alpha-SrSiO$_{3}$, -0.5% biaxial strain in the (010) plane | MACE-MPA-0 (machine-learned potential) | atomic volume 15.4 Å3/atom; vs expt.: unstrained SrSiO3 (C2/c): volume 14.87 Å³/atom (293 K, diffraction)
CuPtRhTi [Pmmm], at 6 GPa | MACE-MPA-0 (machine-learned potential) | atomic volume 13.8 Å3/atom
CuSrBaP$_{2}$ [Cmc2$_{1}$] | PBEsol | atomic volume 26.2 Å3/atom
BiTiZr$_{2}$ [Cmcm] | PET-OMat-S (machine-learned potential) (remark: doubtful: it relaxed to a cell whose proportions differ from the given one's by over 8%) | atomic volume 23.1 Å3/atom
Ti3Co2Cu2 [I4/mmm], at 6 GPa | PBEsol | atomic volume 12.4 Å3/atom
NiUBa$_{2}$O$_{6}$ [Fm$\bar{3}$m] | PBEsol | atomic volume 14.0 Å3/atom
Al$_{3}$Ti$_{4}$ [P6/mmm], +1% uniaxial strain along [11-20] | HSE06 | atomic volume 16.2 Å3/atom
AlAu$_{2}$Pd$_{2}$ [I4/mmm] | PET-OMat-S (machine-learned potential) | atomic volume 16.0 Å3/atom
Co7Sn [Fm-3m], +1.6% uniaxial strain along [110] | MACE-MPA-0 (machine-learned potential) | atomic volume 12.1 Å3/atom
FeCo4In5 [P4/mmm], +0.8% uniaxial strain along [110] | PBEsol | atomic volume 14.8 Å3/atom
C6H10Cl4N4Pt [P-1], at 2 GPa | PET-OMat-S+D3(BJ) (machine-learned potential) | atomic volume 11.0 Å3/atom; vs expt.: C6H10Cl4N4Pt (P-1) at ambient pressure: volume 12.77 Å³/atom (293 K, diffraction)
Fe$_{5}$Mn$_{2}$Ti [I4/mmm] | MACE-MPA-0 (machine-learned potential) | atomic volume 11.6 Å3/atom
Al$_{4}$AsSb$_{3}$ [Fmm2] | PBEsol | atomic volume 27.6 Å3/atom
RuTi$_{2}$PbO$_{6}$ [Fm$\bar{3}$m], at 8 GPa | PBEsol | atomic volume 11.2 Å3/atom
Cu2HgSiS4 [Pmn21] | r2SCAN | atomic volume 19.2 Å3/atom
C$_{5}$H$_{4}$F$_{2}$OS$_{2}$ [C2/c] | rVV10 | atomic volume 12.6 Å3/atom
Ir$_{3}$Ca$_{5}$S$_{12}$ [P$\bar{6}$2m] | MACE-MPA-0 (machine-learned potential) | atomic volume 20.8 Å3/atom
C$_{10}$H$_{12}$O$_{8}$ [P$\bar{1}$], at 1.5 GPa | r2SCAN+D3(BJ) | atomic volume 8.6 Å3/atom; vs expt.: C10H12O8 (P-1) at ambient pressure: volume 9.93 Å³/atom (295 K, diffraction)
VCu$_{3}$Se$_{4}$ [Imm2] | PBEsol | atomic volume 20.0 Å3/atom
Rh$_{2}$MnYLa [Imm2] | r2SCAN | atomic volume 21.3 Å3/atom
LuY$_{2}$La$_{3}$O$_{9}$ [P3m1], -1.5% biaxial strain in the (10-10) plane | PBEsol | atomic volume 14.3 Å3/atom
Ru2Cu7Al3 [I-4m2] | r2SCAN | atomic volume 12.5 Å3/atom
AlAu$_{4}$U [F$\bar{4}$3m] | PBEsol | atomic volume 19.3 Å3/atom
CrPd$_{2}$Te$_{4}$ [C2/m], spins parallel | PBEsol | atomic volume 22.3 Å3/atom
Ag$_{2}$PdSe [Cmcm] | PET-OMAD-S (machine-learned potential) | atomic volume 17.6 Å3/atom
Cu$_{2}$Pt$_{3}$Mo [P4/mmm], -0.5% biaxial strain in the (001) plane | r2SCAN-L | atomic volume 14.3 Å3/atom
Ga$_{2}$SeS [P$\bar{3}$m1] | PET-OMAD-S+D3(BJ) (machine-learned potential) | atomic volume 21.5 Å3/atom
Cu$_{2}$Sc$_{2}$S$_{5}$ [P4$_{2}$/m] | PET-OMat-S (machine-learned potential) | atomic volume 18.6 Å3/atom
KLuTe2 [R-3m] | BEEF-vdW | atomic volume 35.8 Å3/atom
AsSb [P2$_{1}$/m] | rev-vdW-DF2 | atomic volume 28.9 Å3/atom; vs expt.: AsSb (R-3m): volume 25.35 Å³/atom (diffraction)
SrLaCu2Ge12 [I4/mmm], +1% biaxial strain in the (100) plane | PET-OMat-S (machine-learned potential) | atomic volume 21.0 Å3/atom
PtZrSe$_{3}$Te [Cm], at 1.5 GPa | rev-vdW-DF2 | atomic volume 24.0 Å3/atom